ZrTiGeSi3 (C2) by a learned potential, on a structure that the potential relaxed and DFT didn't => MLIP-relaxed volume (no DFT relaxation) 15.63 Å³/atom, MLIP formation energy (MLIP-relaxed structure, no DFT relaxation) -0.472 eV/atom, MLP-predicted formation energy with respect to competing phases for a structure relaxed by the MLP only, without DFT 101 meV per atom
příbramite (CuSbSe2) (Pnma) by r²SCAN+D4 => heat of formation -0.16 eV/atom [experiment: formation enthalpy -98.49 kJ/mol, or -0.2552 eV/atom (powder, 298 K, EMF)]
Cu2S (P43212) by r²SCAN+rVV10 => cell volume per atom 14.3 Å³/atom [experiment: volume 15.02 Å³/atom (diffraction)]
Zr3Al (I4/mmm) by r2SCAN => heat of formation -0.28 eV/atom
UNiSi2 (Cmcm) by r2SCAN => maximum local magnetic moment 2.25 μB, spontaneous magnetization 0.00 T, absolute spin polarisation at the Fermi level 0.00 %, energy of the lowest non-ferromagnetic order relative to the ferromagnetic state -49 meV per magnetic atom [experiment: saturation moment per atom 0.28 μB (CeNiSi2 type)]
Mn2TiGe (Fm-3m) by r2SCAN => heat of formation -0.28 eV/atom
W7PoO24 (P-1) by r²SCAN+U => surface V_O formation energy -0.17 eV
Be4As2O (I-42d) by HSE06 => theoretical smallest direct band-gap energy Eg,dir 1.01 eV, theoretical band gap including spin-orbit coupling 1.01 eV
Ge2Nb9S6 (P-62m) by PBEsol => modulus of rigidity (G) 56 GPa, Young modulus 147 GPa
CuBe2AlS4 (I-4) by r2SCAN => density 3.02 g/cm^3, energy above the convex hull of competing phases 17 meV per atom, cohesive energy 4.44 eV/atom
Pt2Ga3 (P-3m1), (01-12) surface by r2SCAN => E_vac − EF 4.41 eV
NbMoTcS6 (P63/m) by r²SCAN+rVV10 => density 4.80 g/cm^3, cohesive energy 5.25 eV/atom
HgCd4S5 (R3m) by DD-r²SCANH with spin-orbit coupling => theoretical bandgap energy 1.84 eV
LuTi8O6 (P2/m) by r2SCAN => density 5.74 g/cm^3, energy above the convex hull of competing phases 70 meV per atom, cohesive energy 6.26 eV/atom, N(EF) 0.25 per eV per atom
Ba2NiNbO6 (P63/mmc), point defect Va(O)⁰ by r²SCAN+U => net magnetic moment of the vacancy supercell relative to the pristine supercell 0.00 μB
MnMoTeO6 (P21212) by r²SCAN+U+rVV10 => density 5.19 g/cm^3, energy above the convex hull of competing phases 22 meV per atom